First-principles data

Calculations on HfNbAlC [P-6m2] with SCAN yield a density of electronic states g(E) within roughly 0.4 eV on either side of the Fermi level of 0.350 states/eV per atom.
With PBEsol, we obtain for LuCuO2 [R-3m] (at 1.5 GPa) (remark: doubtful) a hole effective mass (harmonic mean over directions) of 1.365 mₑ.
With rVV10, we obtain for α-SnS (+2.4% biaxial strain in the (100) plane) a unit cell dimension a of 11.32 Å, a length of lattice vector b of 4.162 Å, a lattice constant c of 4.541 Å, a mass density of 4.682 g/cc, a mean nearest-neighbour distance of 2.682 Å and a shortest Sn nearest-neighbour distance of 2.682 Å. When SnS (orthorhombic, Pnma) is measured, a = 4.329 Å (a, setting, XRD, on the paper's own axes). When unstrained SnS (orthorhombic, Pnma) is measured, the density is 5.08 g/cm³.
With r2SCAN, we obtain for monoclinic RbAu3S2 [C2/m] (-0.75% uniaxial strain along [010]) a unit cell dimension a of 19.94 Å, a length of lattice vector b of 4.393 Å, a lattice constant c of 8.374 Å, a mass density of 7.334 g/cc, a mean nearest-neighbour distance of 2.484 Å and a shortest S nearest-neighbour distance of 2.304 Å.